DFT results

| formula | symmetry | system | experiment | functional | remark | result |
|---|---|---|---|---|---|---|
| BaS2 | C2/c | (010) surface, 7.2 Å film | BaS2 (C2/c): band gap = 2.72 eV (nanostructure, diffuse reflectance) | HSE06@PBE | - | theoretical energy gap 2.18 eV |
| Sr$_2$TiNbO$_6$ | I4/m, no. 87 | (100) surface, slab thickness = 11.3 Å | - | PBE | - | average nearest-neighbor distance 2.062 Å; film thickness measured between the outermost atomic centers 10.51 Å; shortest interatomic distance d$_{min}$ 1.789 Å |
| Hf$_2$ZrCN$_2$ | I4/mmm, no. 139 | (001) surface, slab thickness = 13.9 Å | - | PBE | - | work function Φ 2.52 eV |
| diantimony pentoxide (Sb$_2$O$_5$) | Cmcm, no. 63 | F substitutional on O (site 3 of 3), 1 of 30 replaced | - | r²SCAN+D4 | doubtful: it includes the strain energy of another functional's geometry | substitution energy E$_{sub}$ 0.18 eV |
| TaInPI | P3m1, no. 156 | nanosheet, 2-layer-thick film | - | rev-vdW-DF2 | - | average nearest-neighbor distance 2.618 Å; thickness between the outermost atoms 15.95 Å; average layer-to-layer distance 9.841 Å |
| Ti2Ni2GeSi | P21/m | (010) surface, 7.3 Å film | - | r²SCAN | - | work function Φ 4.49 eV |
| β-Sn3N4 | P63/m | - | - | MACE-MPA-0 (machine-learned potential) | - | cell volume per atom 17.1 A^3/atom |
| Hf$_4$Se$_3$S$_5$ | Cm, no. 8 | - | - | HSE06@PBE | - | theoretical energy gap 1.34 eV |